Computed values

With DFT-PBE, we obtain for LaPb3 in Pm-3m (on the lattice of LaIn3) a Poisson's ratio from the Hill-averaged bulk and shear moduli of 0.331, a polycrystalline longitudinal sound velocity of 3.167 km s⁻¹, a polycrystalline shear wave velocity of 1.593 km s⁻¹ and a Debye temperature (elastic) of 175.6 K.
With DFT-r2SCAN, we obtain for rock-salt indium nitride in Fm-3m a Poisson's ratio from the Hill-averaged bulk and shear moduli of 0.259, a polycrystalline longitudinal sound velocity of 6.231 km s⁻¹, a polycrystalline shear wave velocity of 3.552 km s⁻¹ and a Debye temperature (elastic) of 504.1 K. In the lab, InN (P63mc) shows a Debye temperature of 660 K (298 K).
Calculations on double perovskite Ba2MgTeO6 with DFT-r2SCAN yield a Poisson's ratio from the Hill-averaged bulk and shear moduli of 0.238, a polycrystalline longitudinal sound velocity of 6.009 km s⁻¹, a polycrystalline shear wave velocity of 3.523 km s⁻¹ and a Debye temperature (elastic) of 488.7 K.
With DFT-r2SCAN, we obtain for GaP (gallium phosphide) in F-43m (constrained to the InP lattice) a Poisson's ratio from the Hill-averaged bulk and shear moduli of -0.049, a polycrystalline longitudinal sound velocity of 4.717 km s⁻¹, a polycrystalline shear wave velocity of 3.413 km s⁻¹ and a Debye temperature (elastic) of 371.8 K. As measured, unstrained GaP (sphalerite, F-43m) has a Debye temperature of 446 K. As measured, unstrained GaP (zincblende, F-43m) has a Poisson's ratio of 0.307.
Calculations on InAlO3 in Pm-3m with DFT-r2SCAN yield a Poisson's ratio from the Hill-averaged bulk and shear moduli of 0.288, a polycrystalline longitudinal sound velocity of 7.358 km s⁻¹, a polycrystalline shear wave velocity of 4.013 km s⁻¹ and a Debye temperature (elastic) of 621.4 K.
Calculations on rock-salt silver bromide in Fm-3m with GFN1-xTB (tight binding) yield a Poisson's ratio from the Hill-averaged bulk and shear moduli of 0.407, a polycrystalline longitudinal sound velocity of 3.341 km s⁻¹, a polycrystalline shear wave velocity of 1.322 km s⁻¹ and a Debye temperature (elastic) of 152.2 K. In experiments on it, the Poisson's ratio is 0.401 (treated as isotropic solid), the longitudinal speed of sound is 2.9 km/s and the Debye temperature is 144 K (298 K, calorimetric, fitted to room-temperature data).
Calculations on SrPbTi2O6 in Fm-3m with PW91 yield a Poisson's ratio from the Hill-averaged bulk and shear moduli of 0.255, a polycrystalline longitudinal sound velocity of 7.069 km s⁻¹, a polycrystalline shear wave velocity of 4.056 km s⁻¹ and a Debye temperature (elastic) of 580.7 K.
Calculations on alpha-tin with DFT-r2SCAN yield a Poisson's ratio from the Hill-averaged bulk and shear moduli of 0.260, an empirically estimated Vickers hardness of 3.755 GPa, a polycrystalline longitudinal sound velocity of 3.709 km s⁻¹, a polycrystalline shear wave velocity of 2.112 km s⁻¹ and a Debye temperature (elastic) of 212.9 K. In the lab, it shows a Debye temperature of 210 K (gray). In the lab, Sn (I41/amd) shows a Poisson's ratio of 0.36, a Vickers hardness of 5 kgf/mm² and a longitudinal speed of sound of 3380 m/s (293 K). In the lab, Sn (β-Sn (white), I41/amd) shows a transverse speed of sound of 1650 m/s (293 K).
With AM05, we obtain for rock-salt titanium nitride a Poisson's ratio from the Hill-averaged bulk and shear moduli of 0.223, a polycrystalline longitudinal sound velocity of 10.17 km s⁻¹, a polycrystalline shear wave velocity of 6.073 km s⁻¹ and a Debye temperature (elastic) of 949.7 K. Measurements on TiN (Fm-3m) find a Poisson's ratio of 0.19 (polycrystal, 298 K), a longitudinal speed of sound of 9.4 km/s (Brillouin scattering), a transverse speed of sound of 5.72 km/s (Brillouin scattering) and a Debye temperature of 650 K.
With DFT-PBE, we obtain for rock-salt TiC in Fm-3m (on the lattice of TiN) a Poisson's ratio from the Hill-averaged bulk and shear moduli of 0.232, a polycrystalline longitudinal sound velocity of 10.68 km s⁻¹, a polycrystalline shear wave velocity of 6.307 km s⁻¹ and a Debye temperature (elastic) of 979.6 K. In experiments on unstrained TiC (Fm-3m), the longitudinal speed of sound is 10.12 km/s (ceramic, ultrasonic pulse-echo), the transverse speed of sound is 6.1 km/s (ceramic, 96% dense, pulse-echo ultrasonic) and the Debye temperature is 916 K (single crystal). In experiments on unstrained TiC (face centered cubic, Fm-3m), the Poisson's ratio is 0.19.
With DFT-PBEsol, we obtain for GeSn5N8 in F-43m a Poisson's ratio from the Hill-averaged bulk and shear moduli of 0.254, an empirically estimated Vickers hardness of 16.22 GPa, a polycrystalline longitudinal sound velocity of 6.681 km s⁻¹, a polycrystalline shear wave velocity of 3.838 km s⁻¹ and a Debye temperature (elastic) of 544.6 K.
Calculations on zinc-blende gallium nitride with DFT-PBEsol yield a Poisson's ratio from the Hill-averaged bulk and shear moduli of 0.264, an empirically estimated Vickers hardness of 15.88 GPa, a polycrystalline longitudinal sound velocity of 7.330 km s⁻¹, a polycrystalline shear wave velocity of 4.151 km s⁻¹ and a Debye temperature (elastic) of 610.8 K. As measured, it has a Knoop hardness of 1830 kgf/mm² (zincblende). As measured, GaN (P63mc) has a Poisson's ratio of 0.183 (298 K), a longitudinal speed of sound of 7.8 km/s (from the single-crystal elastic constants), a transverse speed of sound of 4.444 km/s (single crystal, average of measured single-crystal elastic constants) and a Debye temperature of 600 K (298 K).
With DFT-PBE, we obtain for zinc-blende aluminum phosphide a Poisson's ratio from the Hill-averaged bulk and shear moduli of 0.261, an empirically estimated Vickers hardness of 7.117 GPa, a polycrystalline longitudinal sound velocity of 7.945 km s⁻¹, a polycrystalline shear wave velocity of 4.520 km s⁻¹ and a Debye temperature (elastic) of 543.4 K. Experimentally, it has a microindentation hardness of 5.5 GPa and a Debye temperature of 687 K (300 K).
Calculations on Mg2Si (magnesium silicide) in Fm-3m with optB88-vdW yield a Poisson's ratio from the Hill-averaged bulk and shear moduli of 0.176, a polycrystalline longitudinal sound velocity of 7.898 km s⁻¹, a polycrystalline shear wave velocity of 4.954 km s⁻¹ and a Debye temperature (elastic) of 582.0 K. Experimentally, Mg2Si (Fm-3m) has a Poisson's ratio of 0.18 and a Debye temperature of 450 K.